Simulation summary

crystal, space group, case, theory, remark, result, measured
ZnO, F-43m, at 8 GPa, PET-MAD-S 1.6+D3(BJ) (machine-learned potential), -, average lattice thermal conductivity at room temperature 55.10 W m⁻¹ K⁻¹; directionally averaged lattice thermal conductivity at room temperature without isotope scattering 63.03 W m⁻¹ K⁻¹, "ZnO (wurtzite, P63mc) at ambient pressure: thermal conductivity 0.54 W/(cm K) (300 K)"
monoclinic ZrO2, P21/c, at 3 GPa, DFT (PBEsol), without LO-TO splitting, ω_max(Γ) 743 1/cm, "ZrO2 (monoclinic, P21/c) at ambient pressure: highest zone-centre phonon 757 cm⁻¹ (highest Raman-active mode, Raman spectroscopy)"
Ca3NSb, Pm-3m, -1.6% uniaxial strain along [001], DFT (PBEsol), doubtful: the gap is so narrow that the bands may be inverted, directional harmonic mean hole mass ⟨1/mh*⟩⁻¹ 0.139 m0, -
InAlP2, P3m1, -, DFT (PBE), -, directional harmonic mean hole mass ⟨1/mh*⟩⁻¹ 0.290 m0, -
hexagonal TaB2, -, at 8 GPa, DFT (PBEsol), -, lattice constant a 3.063 angstrom; lattice parameter c 3.255 angstrom; density ρ 12.72 g/cm^3; mean nearest-neighbour distance 1.980 angstrom; minimum distance from Ta to its nearest neighbors 2.403 angstrom; d_max from Ta to its first coordination shell 2.403 angstrom, "TaB2 (AlB2 type, P6/mmm) at ambient pressure: a = 3.088 Å (X-ray diffraction); TaB2 (P6/mmm) at ambient pressure: density 12.58 g/cm³"
Zr, Fm-3m, -, DFT (PBEsol), -, cell volume per atom 22.2 Å³/atom, Zr (Im-3m): volume 23.72 Å³/atom (diffraction)
MgZn2O3 (magnesium zinc oxide), P3m1, +1% uniaxial strain along [0001], PBE0, -, calculated min. direct gap 3.667 eV, "MgZn2O3 (alloy, P63mc): band gap 3.99 eV (film, optical transmission)"
ordered LiBr0.5Cl0.5, P4/mmm, -, TPSS, doubtful: it includes the strain energy of another functional's geometry, mixing energy relative to LiCl and LiBr in the Fm-3m structure 15.84 meV per atom, -